DFT results

| Crystal | Symmetry | Theory | Energy of formation [eV/atom] | measured |
|---|---|---|---|---|
| delafossite CuFeO2 | R-3m | HSE | -1.28 | formation enthalpy -512.9 kJ/mol, or -1.329 eV/atom (298 K, Kubaschewski's thermochemical tables) |
| monoclinic Rb8Br3Cl4 | C2/m | r2SCAN+rVV10 | -1.98 | - |
| orthorhombic La5Ge6 | Cmmm | r²SCAN | -0.88 | - |
| tetragonal Sm2Cu2In | P4/mbm | r²SCAN | -0.41 | - |
| monoclinic UICl3 | C2/m | r2SCAN+rVV10 | -1.92 | UICl3 (phase not stated): formation enthalpy -219.9 kcal/mol (298 K) |
| monoclinic Ba4RhPt | P2_1/c | r²SCAN | -0.45 | - |
| rhombohedral antimony arsenide | R3m | optB86b-vdW | -0.01 | - |
| KMnH2Cl8 | P-1 | r2SCAN+U+rVV10 | -0.92 | - |
| monoclinic BaSm2Ti4O12 | Pm | r2SCAN0 | -3.58 | - |
| orthorhombic Ba6TeS4 | Cmcm | r2SCAN+rVV10 | -2.13 | - |
| rock-salt lanthanum antimonide | - | revTPSS | -1.32 | formation enthalpy -70.8 kcal/mol (NaCl type) |
| monoclinic La4SnSb | C2/c | r²SCAN | -0.80 | - |
| Ca8N5 | F-43m | r²SCAN | -0.90 | - |
| orthorhombic Sm3DyHo4 | Pmn2_1 | r²SCAN | 0.01 | - |
| hexagonal ferric selenite | P6_3/m | DFT-LDA | -1.11 | Fe2(SeO3)3 (phase not stated): formation enthalpy -1706.2 kJ/mol (298 K) |
| monoclinic Sm5Ir2 | C2/c | r²SCAN | -0.63 | - |
| CeP | Cmmm | r²SCAN | -1.38 | - |
| monoclinic BaTaNiS3 | P2_1/m | r²SCAN | -1.37 | - |
| Sm3GaC | Pm-3m | r²SCAN | -0.45 | - |
| tetragonal Cu2VS4 | P-42m | r2SCAN+rVV10 | -0.59 | - |
| monoclinic Co3Cr3Te2O16 | Cm | r2SCAN+U | -1.44 | - |
| monoclinic Zr3CoP2 | P2_1/m | r²SCAN | -1.19 | - |
| rhombohedral Ba2Mg6RhZn | R-3m | r²SCAN | -0.18 | - |
| trigonal Rb3Sb2Br9 | P-3m1 | revTPSS | -1.20 | - |
| BaAg2AsS4 | I222 | r2SCAN+rVV10 | -0.69 | - |
| monoclinic Sm2RuGe2 | C2/m | r²SCAN | -0.84 | - |
| orthorhombic V3Co2Pt2 | Cmmm | r²SCAN | -0.31 | - |
| MoS2Cl3 | P21/c | r2SCAN+U+rVV10 | -0.68 | - |
| CaYAg | I4mm | r²SCAN | -0.16 | - |
| rhombohedral K4Pu3TiS8 | R-3m | r2SCAN+rVV10 | -1.86 | - |
| zinc-blende indium phosphide | - | MS2 | -0.22 | formation enthalpy -75 kJ/mol, or -0.39 eV/atom (298 K, thermochemical tables) |
| monoclinic Na2Ca3BiO6 | C2/m | r²SCAN | -2.33 | - |